First-principles data

- ZnVO3 [Cmcm], (010) surface, 20.3 Å film: BEEF-vdW calculated band gap 0.67 eV
- CoRuY2 [Fm-3m], (110) facet, thickness t = 7.1 Å: HSE12s calculated band gap 0.00 eV
- AgKF3 [Pnma], (100) facet, thickness t = 12.3 Å: DFT-LDA calculated band gap 0.00 eV
- ZnSnSCl2 [Cmcm]: evGW0@r2SCAN calculated band gap 3.77 eV
- VLuO3 perovskite, (001) facet, thickness t = 7.7 Å: rMS-RPBEl calculated band gap 0.00 eV
- ordered Cd0.8Hg0.2Te [I-4m2], (100) facet, thickness t = 9.2 Å: BEEF-vdW calculated band gap 1.16 eV; vs expt.: bulk Cd0.8Hg0.2Te (alloy, F-43m): band gap = 1.05 eV (300 K, optical transmission)
- RhIr2, slab model of the (001) surface, thickness ≈ 11 Å, Au substituted for the outermost Rh: HSE06 hybrid DFT calculated band gap 0.00 eV
- VO [P4/nmm]: HISS calculated band gap 0.00 eV